crystal	symmetry	case	expt.	functional	remark	result
InGaZnO4 (IGZO)	R3m	-1% biaxial strain parallel to (0001)	-	PET-OMat-S (machine-learned potential)	-	average volume per atom 12 Å³ per atom
Ga3Tl3SSe5	Cm	-	-	rVV10	-	average volume per atom 29 Å³ per atom
Cu5AgTa2	P4/mmm	-	-	SevenNet-0 (machine-learned potential)	without LO-TO splitting	maximum zone-center phonon frequency (no LO-TO splitting) 220 cm⁻¹
SnPt3Sr2	R-3m	-	-	r²SCAN	-	out-of-plane (c-axis) ρλ product 8.368 10⁻¹⁶ Ω m²
GeS2 (germanium disulfide)	Fdd2	-	a = 11.66, b = 22.34, c = 6.86 Å (diffraction, on the paper's own axes), density 3.01 g/cm³ (orthorhombic, 298 K)	PBEsol	-	lattice parameter a 11.00 Å; unit cell dimension b 22.55 Å; cell length c 7.975 Å; ρ 2.754 g/cm³; mean nearest-neighbour (NN) spacing 2.229 Å; minimum first-shell distance around S 2.228 Å
ordered Ta0.5Nb0.5W0.5Mo0.5	I4/mmm	-0.5% biaxial strain parallel to (001)	-	MACE-MPA-0 (machine-learned potential)	-	average volume per atom 17 Å³ per atom
Ti3In	Pmmn	-	-	LDA (VWN)	-	density of electronic states g(E) within roughly 0.2 eV on either side of the Fermi level 0.966 states/eV per atom
V2Ti2CN3	Cmmm	-	-	r²SCAN	-	average volume per atom 9 Å³ per atom
Ba2MgAlBO6	R3m	-	-	PBEsol	doubtful: the cell and its end members may not have kept one structure	excess enthalpy over a mechanical mixture of R-3m Ba2MgB2O6 and R-3m Ba2MgAl2O6 14.41 meV per atom
ScInSe2	P63/mmc	-	-	SCAN	doubtful: it includes the strain energy of another functional's geometry	formation energy from the elements -1.3 eV atom⁻¹
GaMn	P2_13	at a pressure of 10 GPa	-	HSE06	-	lowest optical phonon frequency at Γ (imaginary shown as negative) -55.47 cm⁻¹
BiCa2ScO6	R3	+2.25% [0001]/[11-20] shear strain	-	GW (G0W0@HSE06)	-	calculated energy gap 4.7 eV
Ga5MoSc2	I4mm	-	-	r²SCAN	-	density of electronic states g(E) within roughly 0.2 eV on either side of the Fermi level 0.404 states/eV per atom
ordered In0.5AlGa0.5PBi	Amm2	-	-	HSE06	-	speed of sound (longitudinal, polycrystalline) 4.273 km/s; speed of sound (shear waves, polycrystal) 2.408 km/s; Debye characteristic temperature from elastic data 265.7 K
ordered GaTe0.25S0.75	P3m1	biaxially strained by -2.25% in the (0001) plane, cell otherwise fixed	-	r2SCAN+D3(BJ)	without LO-TO splitting	maximum zone-center phonon frequency (no LO-TO splitting) 357 cm⁻¹
B8 barium oxide	-	-	BaO (Fm-3m): thermal conductivity 3 W/(m K) (300 K, experimental value quoted from Landolt-Börnstein)	r²SCAN	doubtful: two programs disagree under PBEsol	orientation-averaged phonon thermal conductivity at 300 K 4.707 W/(m K); κL,c(300 K) 5.255 W/(m K); lattice thermal conductivity (κxx + κyy + κzz)/3 at 300 K with one isotope per element 4.719 W/(m K)
SnInAg10	C2/m	biaxially strained by +3% in the (001) plane, cell otherwise fixed	-	HSE06	-	calculated energy gap 0.0 eV
AlZrZn2	P4/mmm	-	-	r2SCAN+SOC	-	density of electronic states g(E) within roughly 0.2 eV on either side of the Fermi level 0.440 states/eV per atom; average electron speed at the Fermi level 6.180 10⁵ m/s
PbHgS2	P-4m2	-	-	HSE06	-	calculated energy gap 1.2 eV
Ag5BrI4	I4/mmm	+1% biaxial strain in the (110) plane	-	PBEsol	without LO-TO splitting	maximum zone-center phonon frequency (no LO-TO splitting) 118 cm⁻¹
ordered Mg0.6Zn0.2Cd0.2	Cm	-	-	LDA	doubtful: it includes the strain energy of another functional's geometry	excess enthalpy over a mechanical mixture of Immm Mg3Zn2 and Immm Mg3Cd2 12.36 meV per atom
ZrSe2I2	C2/m	-	-	r2SCAN+D3(BJ)-ATM	-	formation energy from the elements -1.2 eV atom⁻¹
MgCdVO4	Cm	-	-	PBEsol+SOC	-	net spin moment 0.1 μ_B/atom
Cd2Ag3	Immm	-3% uniaxial strain along [001]	-	r²SCAN	-	average volume per atom 18 Å³ per atom